Task: estimate the r2SCAN result for HfZrCAs [P3m1].
Answer: basal-plane ρλ 11.89 10⁻¹⁶ Ω m² and ρ_0 × λ (∥ c) 33.25 10⁻¹⁶ Ω m²

Q: What does r2SCAN give for wurtzite CdSe [P63mc]?
A: The V/N is 29 A^3/atom.
Experiment gives it a volume of 28.05 Å³/atom (diffraction).

Q: What does PET-OMAD-S (machine-learned potential) give for BiSr2 [#139]?
A: The isotropic shear modulus μ (Hill approximation) is 19.92 GPa, the Young's modulus E in the Hill approximation is 47.55 GPa, the second-order elastic constant C11 is 46.12 GPa, the second-order elastic constant C12 is 13.12 GPa, the second-order elastic constant C13 is 11.64 GPa and the second-order elastic constant C33 is 71.23 GPa.

Q: What does GFN1-xTB (tight binding) give for SiGe [#187] (+3.6% biaxial strain in the (0001) plane)?
A: The V/N is 24 A^3/atom.

Q: What does LDA give for vacancy-ordered double perovskite cesium hexachlorostannate(IV) [#225] (remark: doubtful)?
A: The hole conductivity effective mass (directional harmonic mean) is 1.626 m_0.

Q: What does optB88-vdW give for Ba3K [#225]?
A: The V/N is 64 A^3/atom.

Q: What does PBEsol give for wurtzite zinc(II) sulfide [#186] (+3% biaxial strain in the (0001) plane)?
A: The isotropic shear modulus μ (Hill approximation) is 33.10 GPa, the Young's modulus E in the Hill approximation is 85.01 GPa, the second-order elastic constant C11 is 110.0 GPa, the second-order elastic constant C12 is 45.19 GPa and the second-order elastic constant C13 is 37.69 GPa.
Experiment gives unstrained ZnS (P63mc) a shear modulus of 33.3 GPa (single crystal), a Young's modulus of 87.3 GPa (single crystal), a C11 of 131.2 GPa, a C12 of 66.3 GPa and a C13 of 46 GPa (single crystal, ultrasonic).

Task: estimate the PBEsol result for trigonal LN.
Answer: bulk elastic modulus 115 GPa
In the lab, it shows a bulk modulus of 112 GPa.